First-principles data

Compound; Space group; Case; Method; Remark; Result; experiment
orthorhombic Zn2Cd2SeTe3; Fmm2; -; PET-OMAD-S (machine-learned potential); -; atomic volume 29.5 Å³/atom; -
orthorhombic Co10RhRu5; C222; -; PET-OMat-S (machine-learned potential); -; lowest optical phonon frequency at Γ (imaginary shown as negative) 104.0 1/cm; -
hexagonal CsAs4N3O6; P6/mmm; -; GAM; -; atomic volume 18.8 Å³/atom; -
tetragonal diplatinum silicide; I4/mmm; uniaxially strained by +2% along [110]; PET-OMat-S (machine-learned potential); -; "strain energy per atom 2.998 meV atom⁻¹; uniaxial stress σ (positive in tension) 1.552 GPa"; -
hexagonal Bi2GaZr3Hf3; P-62m; biaxial ε_∥ = +4.5%, (11-20) plane; LDA; -; DOS near E_F (about ±0.2 eV) 0.357 states/eV per atom; -
tetragonal AlVCo; I4mm; -; PBEsol; -; "C13 157.4 GPa; C33 230.1 GPa; C44 148.5 GPa; Voigt-Reuss-Hill Poisson ratio ν_VRH 0.280; aggregate compressional wave velocity V_P 7.102 km/s; aggregate shear-wave velocity V_S 3.924 km/s"; -
trigonal Al2Fe3Si; P-3m1; -; PBEsol; -; "DOS near E_F (about ±0.2 eV) 0.909 states/eV per atom; spin polarisation of the electronic states near the Fermi level -34.51 %; isotropic shear modulus μ (Hill approximation) 130.1 GPa; Young's modulus (Voigt–Reuss–Hill average) 324.8 GPa; C11 407.9 GPa; C12 134.3 GPa"; -
monoclinic Ti3V2Si4; P2_1/c; (001) in-plane biaxial strain of +1.5%, no out-of-plane cell relaxation; PET-OMat-S (machine-learned potential); -; "strain energy per atom 7.216 meV atom⁻¹; average in-plane stress (tensile positive) 5.138 GPa"; -
rhombohedral NaGdS2; R-3m; -; PBEsol+U+SOC; -; magnetic moment per atom 1.74 Bohr magnetons per atom; saturation moment per atom 1.8 μB (powder, 0.5 K, SQUID magnetometry)
orthorhombic Ir13Cr3; Amm2; -; PET-OMat-S (machine-learned potential); -; formation enthalpy -0.11 eV/atom; -
hexagonal GaHf2N; P6_3/mmc; -; LDA (VWN); -; DOS near E_F (about ±0.2 eV) 0.296 states/eV per atom; -
orthorhombic SnTi8GeN4O2; Imm2; biaxial ε_∥ = -3.6%, (001) plane; r2SCAN; doubtful; strain energy per atom 38.95 meV atom⁻¹; -
tetragonal Al4CoRu3; I4/mmm; -; r2SCAN; -; atomic volume 12.8 Å³/atom; -
orthorhombic Al3Ga2Sc3P8; Cmm2; biaxial ε_∥ = -0.8%, (001) plane; r2SCAN; -; atomic volume 22.3 Å³/atom; -
monoclinic Al6In2AsPSb6; Cm; biaxial ε_∥ = -3%, (001) plane; PET-OMat-S (machine-learned potential); -; atomic volume 28.2 Å³/atom; -
monoclinic PbAs; C2/m; uniaxially strained by -3% along [001]; r2SCAN+rVV10; -; atomic volume 29.6 Å³/atom; -
Hf3Br2Cl4; P3m1; -; HSE06+D3; doubtful: two programs disagree under rev-vdW-DF2; c 20.68 Å; -
rhombohedral GaInCu2O4; R-3m; -; SevenNet-l3i5 (machine-learned potential); -; bulk modulus B 141 GPa; -
Ca2Ir4LiSi3; P-4m2; -; PBEsol; -; atomic volume 16.3 Å³/atom; -
triclinic C8H6F4; P-1; -; PBE0; -; calculated band-gap energy 5.39 eV; -
tetragonal Sn2Cu2Y; P4/nmm; biaxial ε_∥ = +1%, (001) plane; r2SCAN+D3(BJ)-ATM; doubtful; DOS near E_F (about ±0.2 eV) 0.288 states/eV per atom; -
rhombohedral SnCd4Te5; R-3m; -; HSE06; -; DOS near E_F (about ±0.2 eV) 0.126 states/eV per atom; -
tetragonal SnSi4; I4_1/amd; constrained to the GeSi4 lattice; HSE06; -; calculated band-gap energy 0.54 eV; -
trigonal SnTi2Se6; P-31m; sheared by +2.4% between the [11-20] and [1-100] axes; r2SCAN+D3(BJ); -; "average distance from each atom to its closest neighbor 2.576 Å; shortest Sn nearest-neighbour distance 2.673 Å; maximum first-shell bond length around tin 2.713 Å"; -